compound  space group  case  functional  remark  result  experiment
hexagonal BaLiAs  P-6m2  +2.4% (0001) biaxial strain  SevenNet-l3i5 (machine-learned potential)  -  strain energy per atom 7.282 meV per atom; average in-plane stress (tensile positive) 1.668 GPa  -
tetragonal GaLi<sub>4</sub>Ni<sub>5</sub>  P4/m  -  PBE  doubtful  density of states within about 0.2 eV of the Fermi energy 0.503 states/eV per atom  -
tetragonal SiIn  I-4m2  -  PBEsol  -  atomic volume 20.6 Å³ per atom  -
LuVIn  Fmm2  -1.5% biaxial strain in the (010) plane  PBEsol  -  atomic volume 20.2 Å³ per atom  -
orthorhombic HfGeO<sub>4</sub>  Cmmm  +1.5% [010] uniaxial strain  PBE  -  longest Ge–X distance (X = first-shell neighbor) 1.982 Å; average transverse strain -0.085 %  -
orthorhombic Sn<sub>2</sub>S<sub>3</sub>Se  Imm2  +1.5% (001) biaxial strain  PET-OMat-S (machine-learned potential)  -  atomic volume 25.6 Å³ per atom  -
orthorhombic GaInP<sub>2</sub>  Pmn2<sub>1</sub>  -2.25% (001) biaxial strain  r2SCAN  -  calculated bandgap energy 1.52 eV  GaInP2 (phase not stated): band gap = 1.83 eV (p-type)
10H-SiC  P3m1  +1% [1-100] uniaxial strain  Tersoff (force field)  -  atomic volume 9.9 Å³ per atom  unstrained SiC (P3m1): volume = 10.34 Å³/atom (diffraction)
orthorhombic W<sub>3</sub>Ta<sub>2</sub>  Fmmm  +1.2% (010) biaxial strain  EAM (force field)  -  atomic volume 16.8 Å³ per atom  -
rhombohedral CuAg<sub>3</sub>Cl<sub>2</sub>Br<sub>2</sub>  R-3m  -  PW91  doubtful: the gap is so narrow that the bands may be crossed or inverted  calculated minimum vertical band gap 0.043 eV  -
cubic Ge<sub>5</sub>SiN<sub>8</sub>  F-43m  +1% [001] uniaxial strain  PBE  -  atomic volume 10.0 Å³ per atom  -
SiO2  P6222  at 4 GPa  PBEsol  -  atomic volume 13.4 Å³ per atom  SiO2 (P6222) at ambient pressure: volume = 13.23 Å³/atom (diffraction)